formula	space group	functional	E_form [eV atom⁻¹]	observed
monoclinic Sr₂CaMgCd₂Sb₂As₂	Cm, No. 8	MACE-MPA-0 (machine-learned potential)	-0.77	-
3R-NbS₂	R3m, No. 160	BEEF-vdW	-1.09	NbS2 (phase not stated): formation enthalpy -1.23 eV/atom (298.15 K)
tetragonal InCrFCl₂	P4/mmm, No. 123	DFT-PBEsol	-1.25	-
cubic Pd₃In	Pm-3m, No. 221	PET-OMat-S (machine-learned potential)	-0.45	Pd3In (I4/mmm): formation enthalpy -212.6 kJ/mol (powder, 320 K, liquid-tin solution calorimetry)